compound; space group; system; method; remark; result; experiment
1T-TaS₂; -; -; r²SCAN; -; volume per atom 20 Å3/atom; TaS2 (Fmm2): volume = 35.06 Å³/atom (diffraction)
LiZrCu₄; F4̄3m, no. 216; -; r²SCAN; -; bulk modulus K 121 GPa; -
Na₂MgGeO₄; I4̄, no. 82; -; HSE06; -; computed band-gap energy 5.2 eV; -
BaNd2CoO5; Immm; -; r²SCAN+U; -; "shear modulus 58 GPa; Young's modulus of elasticity 152 GPa"; -
AgGe3Te4; Pm; (111) surface; r²SCAN; -; surface energy per unit area 0.3 J/m^2; -
(221̄) YSb₁₅Br₄₈ surface; Cm, no. 8; -; r²SCAN+rVV10; -; surface energy per unit area 0.2 J/m^2; -
Hf₂Ga₃C₄; P6₃/mmc, no. 194; -; LDA; -; "mass density 9.66 g cm⁻³; E_compound − E_competing phases 291 meV per atom; total DOS at the Fermi energy 0.11 per eV per atom"; -
MgV₂O₆; C2/m, no. 12; -; HSEsol; -; volume per atom 13 Å3/atom; volume = 11.28 Å³/atom (diffraction)
Li₂ZnF₄; P4₁22, no. 91; -; PBE0; -; volume per atom 10 Å3/atom; -
perovskite CaOsO₃; -; -; r²SCAN; -; volume per atom 11 Å3/atom; -
(111) Mg₄Rh₇As₆ surface; Im3̄m, no. 229; -; RPBE; -; "ΔE_O (RPBE) 0.44 eV; RPBE Ead(CO) -1.18 eV; RPBE adsorption energy difference ΔE_O − ΔE_CO 1.63 eV"; -
Ba4Pd3Cu; Pmm2; -; r²SCAN; -; "shear modulus 14 GPa; Young's modulus of elasticity 35 GPa"; -
half-Heusler TmAuSn; -; -; r²SCAN; 4f moments left out; net magnetization 0.0 Bohr magnetons per atom; -
Sc₃AgN; Pm3̄m, no. 221; -; HSE06; -; computed band-gap energy 0.0 eV; -
Th₃GeO₈; I4̄2m, no. 121; -; HSE06; -; computed band-gap energy 5.7 eV; -
In₄SnSe₈; I4̄, no. 82; -; r²SCAN+rVV10; -; bulk modulus K 30 GPa; -